{"formula": "rutile-type vanadium difluoride", "case": "fluorine-site hydrogen, +0.5% (001) epitaxial strain, dopant fraction 1/16", "xc": "PW91", "net spin moment of the cell [μB]": 24, "largest spin moment on one atom [μB]": 2.721}
{"formula": "TiNbRu₂", "sg": "No. 123", "case": "(1 1 0) surface, film 4.3 angstroms in thickness", "xc": "DFT (PBE)", "remark": "doubtful", "density of states within about 0.2 eV of the Fermi level [states/eV per atom]": 0.844}
{"formula": "Ta3Mo2", "sg": "Fmmm", "case": "(010) surface, 9.2 Å film", "xc": "r²SCAN+rVV10", "density of states within about 0.2 eV of the Fermi level [states/eV per atom]": 0.886}
{"formula": "ordered TaW₀.₅Mo₀.₅N₂", "sg": "No. 8", "case": "(0 1 0) surface, film 6.1 angstroms in thickness", "xc": "DFT (PBEsol)", "ionization energy [eV]": 3.94}
{"formula": "LaB6", "sg": "Pm-3m", "case": "(111) surface, 7.2 Å film", "xc": "DFT (LDA)", "work function [eV]": 4.63, "lab value": "work function = 2.9 eV (single crystal, (111) face, thermionic and retarding methods)"}
{"formula": "NbWS₄", "sg": "No. 6", "xc": "LDA+SOC", "density of states within about 0.2 eV of the Fermi level [states/eV per atom]": 0.445}
{"formula": "scheelite hafnium germanate", "case": "(0 0 1) surface, film 5.3 angstroms in thickness", "xc": "HSE06@PBE", "electron affinity [eV]": 3.77}
{"formula": "ordered Ga₀.₅Al₀.₅As₀.₃₇₅Sb₀.₆₂₅", "sg": "No. 1", "xc": "DFT (PBE)", "calculated gap between filled and empty levels [eV]": 0.000}
{"formula": "PbSe", "case": "(001) film, about 9 Å thick, with Sr for the outermost Pb", "xc": "MS2", "calculated smallest direct gap [eV]": 1.349}
{"formula": "indium(III) antimonide", "case": "antimony-site phosphorus, 1/16 substitution", "xc": "DFT (PBEsol)", "lattice constant a [Å]": 6.480, "mean distance from the doped site to its 4 nearest neighbours [Å]": 2.597, "change in volume per atom [%]": -1.914}
{"formula": "ordered Zr₀.₅Ti₀.₅Si₂", "sg": "No. 22", "xc": "DFT (PBEsol)", "lattice constant a [Å]": 4.923, "lattice constant b [Å]": 8.420, "lattice constant c [Å]": 8.727, "density [g/cm³]": 4.616, "mean distance to the nearest neighbour [Å]": 2.587, "shortest distance between two atoms [Å]": 2.571}
{"formula": "VSSe", "sg": "No. 156", "case": "free-standing 2D crystal, number of layers: 2", "xc": "PBE+D3(BJ)", "mean distance to the nearest neighbour [Å]": 2.381, "height between the outermost atoms [Å]": 8.779, "mean spacing of the layers [Å]": 5.630}
{"formula": "ordered Ta₀.₅Nb₀.₅N", "sg": "No. 6", "case": "neutral nitrogen vacancy (next to 5 Ta), 24-atom cell, chemical potentials of the pure elements", "xc": "revTPSS", "remark": "doubtful: it includes the strain energy of another functional's geometry", "formation energy [eV]": 3.42}
{"formula": "B₂NP", "sg": "No. 160", "xc": "mBJ", "calculated widest gap near the Fermi level [eV]": 1.125, "calculated gap between filled and empty levels [eV]": 1.125}
{"formula": "Zn2Ti3O8", "sg": "R-3m", "case": "(0001) surface, 4.7 Å film", "xc": "rigid-ion Morse (force field)", "surface energy [J/m2]": 0.69}
{"formula": "Si₄CGe₃", "sg": "No. 8", "case": "(0 1 0) surface, film 9.2 angstroms in thickness", "xc": "DFT (PBEsol)", "remark": "doubtful: it includes the strain energy of another functional's geometry", "surface energy [J/m2]": 0.94}
{"formula": "LaPd₂Sb₂", "sg": "No. 129", "case": "(1 0 0) surface, film 9.4 angstroms in thickness", "xc": "DFT (r2SCAN)", "remark": "doubtful: the average over energy may be far from the value at the Fermi level itself, and can even change the other way", "density of states within about 0.2 eV of the Fermi level [states/eV per atom]": 0.486}
{"formula": "CaYScTe₂Se₂", "sg": "No. 10", "xc": "DFT (PBEsol)", "density [g/cm³]": 4.885, "mean distance to the nearest neighbour [Å]": 2.787, "lattice constant a [Å]": 6.882, "lattice constant b [Å]": 4.158, "lattice constant c [Å]": 7.147, "β of the conventional cell [°]": 102.6}
{"formula": "Ti₃Co₂NiSiGe₂", "sg": "No. 6", "xc": "SevenNet-0 (machine-learned potential)", "shear modulus (Hill average) [GPa]": 52.57, "Young's modulus (Hill average) [GPa]": 142.6, "highest zone-centre vibration of the computed cell [cm⁻¹]": 362.8, "energy of mixing from Ti3Co2NiSi3 and Ti3Co2NiGe3 in the Amm2 structure [meV/atom]": -2.729}
{"formula": "titania", "sg": "No. 180", "xc": "DFT (PBEsol)", "volume [Å³/atom]": 19.6, "lab value": "TiO2 (P42/mnm): volume = 10.41 Å³/atom (diffraction)"}
{"formula": "Mg₃Sn", "case": "(0001)-oriented film, t ≈ 10 Å, outermost Mg atoms replaced with Zn", "xc": "DFT (LDA)", "remark": "doubtful", "density of states within about 0.2 eV of the Fermi level [states/eV per atom]": 0.461}
{"formula": "TiW₂", "sg": "No. 69", "case": "(1 0 0) surface, film 4.8 angstroms in thickness", "xc": "DFT (PBE)", "mean distance to the nearest neighbour [Å]": 2.578, "distance between the film's outermost nuclei [Å]": 3.131, "shortest distance between two atoms [Å]": 2.543}
{"formula": "Zn₃InAlO₆", "sg": "No. 160", "xc": "DFT (PBEsol)", "lattice constant a [Å]": 3.253, "lattice constant c [Å]": 41.37}
{"formula": "ordered Ta₀.₅Nb₀.₅SF₂", "sg": "No. 123", "case": "neutral native tantalum interstitial, 32-atom supercell", "xc": "DFT (PBEsol)", "largest shift of a host atom [Å]": 0.671}
{"formula": "ordered InSe₀.₇₅S₀.₂₅", "case": "free-standing 2D crystal", "xc": "DFT (r2SCAN)", "remark": "doubtful", "electron affinity [eV]": 4.27}
{"formula": "tungsten digermanide", "sg": "No. 139", "case": "(1 0 0) surface, film 11.6 angstroms in thickness", "xc": "DFT (r2SCAN)", "surface energy [J/m2]": 2.06}
{"formula": "MoReS₂Se₂", "sg": "No. 1", "case": "neutral native molybdenum interstitial, 24-atom cell, chemical potentials of the pure elements", "xc": "PET-MAD-S 1.6 (machine-learned potential)", "remark": "doubtful: it includes the strain energy of another functional's geometry", "formation energy [eV]": 2.35}
{"formula": "Li2TaNbO6", "sg": "R-3", "xc": "DFT (PBE)", "remark": "without LO-TO splitting", "highest zone-center phonon frequency [cm-1]": 868}
{"formula": "NiPtO₄", "sg": "No. 10", "case": "free-standing 2D crystal, 1L", "xc": "DFT (PBE)", "ionization energy [eV]": 7.38}
{"formula": "HfZrMoN3", "sg": "P3m1", "case": "neutral Zr vacancy (site 1 of 2), 48-atom cell, from the pure elements", "xc": "DFT (LDA)", "formation energy [eV]": 2.69}
{"formula": "MoReS3Se", "sg": "P3m1", "case": "P substituting for Se, under -3% of biaxial strain in the (0001) plane, 1 in 4", "xc": "DFT (LDA)", "density of states within about 0.4 eV of the Fermi level [states/eV per atom]": 0.226}
{"formula": "CdSbS₂Br", "sg": "No. 12", "case": "bromine-site selenium, dopant: Se, 16.7%", "xc": "DFT (r2SCAN)", "net spin moment of the cell [μB]": 0.918, "largest spin moment on one atom [μB]": 0.163}